First-principles data

Q: What does r2SCAN meta-GGA give for the (110) surface of ZnAl3 (Pm-3m)?
A: The surface formation energy is 1.0 J m⁻².

Task: estimate the r2SCAN meta-GGA result for Pd13Zn3 (I4/mmm).
Answer: total magnetic moment per atom 0.0 μB/atom

Task: estimate the r2SCAN meta-GGA result for La2ZrO5 (Pnma).
Answer: calculated density 5.65 g/cm^3, energy above the convex hull of competing phases 23 meV atom⁻¹ and energy of cohesion 7.21 eV/atom

Task: estimate the r2SCAN+rVV10 result for Ca3MgSn3 (C2/m).
Answer: elongation of the equilibrium morphology 1.03, degree of flatness of the equilibrium particle shape 1.404, dominant facet family's share of the equilibrium crystal shape (ECS) area 22 %, Wulff-shape surface energy Σγ_hkl A_hkl/ΣA_hkl 0.74 J m⁻², energy of formation of a 5 nm nanocrystal -0.516 eV/atom and Wulff crystal sphericity 0.93

Q: What does r2SCAN meta-GGA give for Fe3GeTe2 (P63/mmc) (remark: the magnetic order is undecided)?
A: The total magnetic moment per atom is 1.2 μB/atom.
When it is measured, the saturation moment per atom is 0.7391 μB (2 K, vibrating-sample magnetometry).

Q: What does r2SCAN meta-GGA give for Ca7PbMo8O32 (I-4)?
A: The bulk modulus is 82 GPa.

Task: estimate the HSE06 hybrid DFT result for NaLaPdO3 (P-1).
Answer: calculated band gap 3.3 eV

Q: What does r2SCAN meta-GGA give for CuHg2AlTe4 (010) (Pmn21)?
A: The surface formation energy is 0.2 J m⁻².

Q: What does HSE06 hybrid DFT give for Mg2SnF6 (P-31m)?
A: The total magnetic moment per atom is 0.0 μB/atom.

Q: What does the study of doping limits (r2SCAN, against HSE06's band edges) give for K2ZnO2 (Ibam)?
A: The n-type doping limit below the CBM is 0.58 eV and the lowest Fermi level attainable by p-type doping, referenced to the VBM is 0.07 eV.

Task: estimate the HSE06 hybrid DFT result for Mg2Al2Po5 (C2).
Answer: calculated band gap 1.5 eV

Task: estimate the r2SCAN meta-GGA result for Cs24Pr7LuSb16O48 (P-3m1).
Answer: ΔH_f -2.1 eV/atom

Task: estimate the r2SCAN+rVV10 result for SrSi2 (010) (Pnma).
Answer: surface formation energy 0.7 J m⁻²

Task: estimate the r2SCAN meta-GGA result for La18Mn8GeSb36 (C2).
Answer: bulk modulus 56 GPa

Q: What does r2SCAN+rVV10 give for Rb3CoF6 (Fm-3m)?
A: The bulk modulus is 46 GPa.

Q: What does r2SCAN+U give for Pb2CoWO6 (C2/m)?
A: The highest magnetic moment on any atom is 2.64 μ_B, the saturation magnetization is 0.00 T and the FM stabilisation energy against the most favourable competing order is -7 meV per magnetic atom.

Q: What does a learned potential, on slabs that it relaxed and DFT didn't give for Ga2BiSb (I-42d) (face: (0 0 1))?
A: The ⟨γ⟩_Wulff (MLIP-relaxed slabs, not DFT-relaxed) is 0.62 J m⁻², the fractional contribution of the dominant facet family to the Wulff surface area, using MLFF-relaxed rather than DFT-relaxed slabs is 39 %, the flatness of the equilibrium crystal shape from slabs relaxed with a machine-learning potential rather than DFT is 1, the elongation of the equilibrium crystal shape from slabs relaxed with a machine-learned potential rather than DFT is 1.01, the Wulff shape sphericity (MLIP-relaxed slabs, no DFT relaxation) is 0.96 and the Wulff area fraction of {001} from slabs relaxed with a machine-learned potential and not with DFT is 0.00 %.

Task: estimate the r2SCAN meta-GGA result for MgNbN2 (P63/mmc).
Answer: cell volume per atom 10 Å³ per atom

Q: What does HSE06 hybrid DFT give for BaZr(BO3)2 (R-3c)?
A: The cell volume per atom is 13 Å³ per atom.
In the lab, BaZr(BO3)2 (R3c) shows a volume of 13.07 Å³/atom (diffraction).

Task: estimate the r2SCAN+U result for Bi16MgNi7O48 (C2/m).
Answer: bulk modulus 151 GPa

Task: estimate the r2SCANh result for delafossite AgFeO2 (R-3m).
Answer: total magnetic moment per atom 0.0 μB/atom

Task: estimate the r2SCAN meta-GGA result for Gd3ZnO (Pm-3m).
Answer: calculated density 8.43 g/cm^3, energy above the convex hull of competing phases 79 meV atom⁻¹, energy of cohesion 4.58 eV/atom and DOS at the Fermi level 0.52 per eV per atom

Q: What does r2SCAN meta-GGA give for VGe2 (0001) (P6222)?
A: The surface formation energy is 1.4 J m⁻².

Task: estimate the r2SCAN meta-GGA result for HgTe (100) (F-43m).
Answer: ionization potential 5.1 eV
When HgTe (F-43m) is measured, the ionisation energy is 5.5 eV (photoelectric threshold).

Task: estimate the a hydrogen-like model (on r2SCAN+rVV10's band mass) result for a Ba_Rb center in Rb4SCl2 (I41/amd) (remark: a hydrogen-like estimate).
Answer: HSE06 trap depth of the deepest defect level, relative to the nearest band edge 0.18 eV and HSE06 donor transition level of the dopant below the conduction-band minimum 0.18 eV

Q: What does G0W0@r2SCAN give for melilite-type Ba2MgGe2O7?
A: The calculated fundamental band gap from G₀W₀ is 6.58 eV.

Task: estimate the r2SCAN meta-GGA result for LiSb3O8 (22-1) (C2/c).
Answer: surface formation energy 1.3 J m⁻²

Q: What does r2SCAN+rVV10 give for Ra3Sb2O (Cmcm)?
A: The ΔH_f is -1.5 eV/atom.

Task: estimate the a fit to the RPA's screening (on r2SCAN's bands) result for LiGeSbSe3 (P21/c).
Answer: screening wavenumber 1.17 Å⁻¹

Q: What does G0W0@r2SCAN (with r2SCAN's spin-orbit coupling added) give for Zn2BeO3 (Cmc21)?
A: The minimum vertical band gap from one-shot GW with spin-orbit coupling is 4.67 eV and the smallest vertical gap minus band gap by single-shot GW including spin-orbit effects is 0.00 eV.

Q: What does r2SCAN+rVV10 give for Li3BaAg (P21/m)?
A: The calculated density is 3.24 g/cm^3, the energy above the convex hull of competing phases is 51 meV atom⁻¹, the energy of cohesion is 2.10 eV/atom and the DOS at the Fermi level is 0.56 per eV per atom.

Task: estimate the r2SCAN meta-GGA result for Sc5In2O2 (Imma).
Answer: bulk modulus 88 GPa